First-principles data

beta-MoB [Cmcm], +0.8% uniaxial strain along [010]
functional: PET-MAD-S 1.6 (machine-learned potential)
cell volume per atom: 10.4 A^3/atom
measured: unstrained MoB (I41/amd): volume = 10.23 Å³/atom (diffraction)

AuInO2 [No. 166]
functional: r²SCAN
cell volume per atom: 14.8 A^3/atom

silver indium diselenide [No. 227]
functional: PET-MAD-S 1.6 (machine-learned potential)
cell volume per atom: 22.4 A^3/atom
measured: AgInSe2 (I-42d): volume = 27.27 Å³/atom (diffraction)

Mg2NiSe4 [No. 74]
functional: LDA
cell volume per atom: 21.3 A^3/atom

Cr6Ni3Pt [Amm2], at 8 GPa
functional: GGA-PBEsol
cell volume per atom: 11.0 A^3/atom

Ga6AlN6As [No. 160], at a pressure of 2 GPa
functional: GGA-PBEsol
cell volume per atom: 12.3 A^3/atom

p-chloranil (C6Cl4O2), under biaxial strain of -0.75% in the (001) plane
functional: rVV10
cell volume per atom: 16.2 A^3/atom
measured: unstrained C6Cl4O2 (P21/c): volume = 17.01 Å³/atom (100 K, diffraction)

CaCu4SbAs [No. 65], at a pressure of 3 GPa
functional: r²SCAN
cell volume per atom: 16.3 A^3/atom

BeCu2SiSe4 [No. 38]
functional: r²SCAN
cell volume per atom: 19.8 A^3/atom

ordered Cd0.5Zn0.5S [No. 33]
functional: GGA-PBEsol
cell volume per atom: 21.8 A^3/atom

PdAl2 [No. 225], at a pressure of 16 GPa
functional: r2SCAN+D3(BJ)-ATM
cell volume per atom: 15.3 A^3/atom

MnZnF4 [P21212]
functional: GGA-PBEsol
cell volume per atom: 12.1 A^3/atom

CsBaTeF [P4/nmm]
functional: GGA-PBEsol
cell volume per atom: 32.8 A^3/atom

AgSe [No. 87], uniaxial strain ε = +1.2% along [001]
functional: r²SCAN
cell volume per atom: 24.9 A^3/atom

copper germanium sulfide [No. 44], under biaxial strain of +0.5% in the (001) plane
functional: GGA-PBEsol
cell volume per atom: 18.2 A^3/atom

GaIn3P2Sb2 [No. 6]
functional: r2SCAN+rVV10
cell volume per atom: 28.2 A^3/atom